{"compound": "α-cristobalite germanium oxide", "system": "under uniaxial strain of +1.5% in the [100] direction", "method": "r2SCAN meta-GGA", "remark": "without LO-TO splitting", "highest phonon wavenumber at q = 0 (without LO–TO splitting) [cm-1]": 952, "experiment": "unstrained GeO2 (rutile-type, P42/mnm): highest zone-centre phonon = 873 cm⁻¹ (300 K, micro-Raman spectroscopy)"}
{"compound": "Li2O", "space_group": "P42/mnm", "system": "-3.6% biaxial strain in the (110) plane", "method": "r2SCAN+D3(BJ)-ATM", "remark": "without LO-TO splitting", "highest phonon wavenumber at q = 0 (without LO–TO splitting) [cm-1]": 796, "experiment": "unstrained Li2O (antifluorite, Fm-3m): highest zone-centre phonon = 520 cm⁻¹ (powder, Raman spectroscopy)"}
{"compound": "Y3PdHg2", "space_group": "P-3m1", "method": "r2SCAN meta-GGA", "remark": "without LO-TO splitting", "highest phonon wavenumber at q = 0 (without LO–TO splitting) [cm-1]": 153}
{"compound": "FeMnNi", "space_group": "I4mm", "system": "at the lattice parameters of FePdNi", "method": "DFT (PBEsol)", "remark": "without LO-TO splitting", "highest phonon wavenumber at q = 0 (without LO–TO splitting) [cm-1]": 251}
{"compound": "FeCoAl2", "space_group": "Fm-3m", "system": "at a pressure of 5 GPa", "method": "DFT-LDA", "remark": "without LO-TO splitting", "highest phonon wavenumber at q = 0 (without LO–TO splitting) [cm-1]": 392}
{"compound": "Ta2GaB", "space_group": "P63/mmc", "method": "PET-OMat-S (machine-learned potential)", "remark": "without LO-TO splitting", "highest phonon wavenumber at q = 0 (without LO–TO splitting) [cm-1]": 687}
{"compound": "ScNi2P2", "space_group": "P-3m1", "method": "DFT (PBEsol)", "remark": "without LO-TO splitting", "highest phonon wavenumber at q = 0 (without LO–TO splitting) [cm-1]": 376}
{"compound": "Ag3Cd2BiO6", "space_group": "C2/m", "system": "(010)-plane biaxial strain: -3%, cell clamped out of plane", "method": "DFT (PBEsol)", "remark": "without LO-TO splitting", "highest phonon wavenumber at q = 0 (without LO–TO splitting) [cm-1]": 627}
{"compound": "ordered BeCd0.5Zn1.5Te3", "space_group": "P3m1", "system": "+4.5% shear, axes [1-100] and [11-20]", "method": "r2SCAN meta-GGA", "remark": "without LO-TO splitting", "highest phonon wavenumber at q = 0 (without LO–TO splitting) [cm-1]": 481}
{"compound": "NiGaO3", "space_group": "P63/mmc", "system": "-0.5% biaxial strain parallel to (11-20)", "method": "SevenNet-0 (machine-learned potential)", "remark": "without LO-TO splitting", "highest phonon wavenumber at q = 0 (without LO–TO splitting) [cm-1]": 581}
{"compound": "Pb3SnS4", "space_group": "R-3m", "system": "at the lattice parameters of Pb3SnSe4", "method": "PET-OMAD-S (machine-learned potential)", "remark": "without LO-TO splitting", "highest phonon wavenumber at q = 0 (without LO–TO splitting) [cm-1]": 202}
{"compound": "RbVBr6", "space_group": "C2/m", "system": "at the lattice parameters of RbVCl6", "method": "DFT (PBEsol)", "remark": "without LO-TO splitting", "highest phonon wavenumber at q = 0 (without LO–TO splitting) [cm-1]": 238}
{"compound": "CsRb2NbSe3Te", "space_group": "Cm", "system": "under uniaxial strain of +2% in the [010] direction", "method": "HISS", "remark": "without LO-TO splitting", "highest phonon wavenumber at q = 0 (without LO–TO splitting) [cm-1]": 330}
{"compound": "SnHfSiGeO7", "space_group": "P1", "method": "HSE03", "remark": "without LO-TO splitting", "highest phonon wavenumber at q = 0 (without LO–TO splitting) [cm-1]": 960}
{"compound": "Rb2KTlI4", "space_group": "P2/m", "system": "uniaxial [100] strain of +2.4%, laterally clamped", "method": "r2SCAN meta-GGA", "remark": "without LO-TO splitting", "highest phonon wavenumber at q = 0 (without LO–TO splitting) [cm-1]": 106}
{"compound": "MgGa5", "space_group": "P-62m", "method": "r2SCAN meta-GGA", "remark": "without LO-TO splitting", "highest phonon wavenumber at q = 0 (without LO–TO splitting) [cm-1]": 215}
{"compound": "InAl2PSb2", "space_group": "P3m1", "method": "PET-MAD-S 1.6 (machine-learned potential)", "remark": "without LO-TO splitting", "highest phonon wavenumber at q = 0 (without LO–TO splitting) [cm-1]": 356}
{"compound": "stannite Cu2HgSnTe4", "system": "+2.25% biaxial strain parallel to (001)", "method": "PET-MAD-S 1.6 (machine-learned potential)", "remark": "without LO-TO splitting", "highest phonon wavenumber at q = 0 (without LO–TO splitting) [cm-1]": 178}
{"compound": "ordered HgS0.75Se0.25", "space_group": "Pmm2", "method": "DFT (PBEsol)", "remark": "without LO-TO splitting", "highest phonon wavenumber at q = 0 (without LO–TO splitting) [cm-1]": 269}
{"compound": "Cd2PbS2Te", "space_group": "I-4m2", "method": "SevenNet-l3i5 (machine-learned potential)", "remark": "without LO-TO splitting", "highest phonon wavenumber at q = 0 (without LO–TO splitting) [cm-1]": 234}
{"compound": "HfTiAu2", "space_group": "P4mm", "system": "-1.5% biaxial strain in the (001) plane", "method": "r2SCAN meta-GGA", "remark": "without LO-TO splitting", "highest phonon wavenumber at q = 0 (without LO–TO splitting) [cm-1]": 256}
{"compound": "L12 HfPt3", "space_group": "Pm-3m", "system": "-2.25% biaxial strain in the (001) plane, other dimensions held", "method": "DFT (PBEsol)", "remark": "without LO-TO splitting", "highest phonon wavenumber at q = 0 (without LO–TO splitting) [cm-1]": 192}
{"compound": "Mn3Ge", "space_group": "P63/mmc", "method": "r2SCAN meta-GGA", "remark": "doubtful; without LO-TO splitting", "highest phonon wavenumber at q = 0 (without LO–TO splitting) [cm-1]": 274}
{"compound": "Cs2TaOBrF4", "space_group": "I4mm", "method": "SevenNet-l3i5 (machine-learned potential)", "remark": "without LO-TO splitting", "highest phonon wavenumber at q = 0 (without LO–TO splitting) [cm-1]": 896}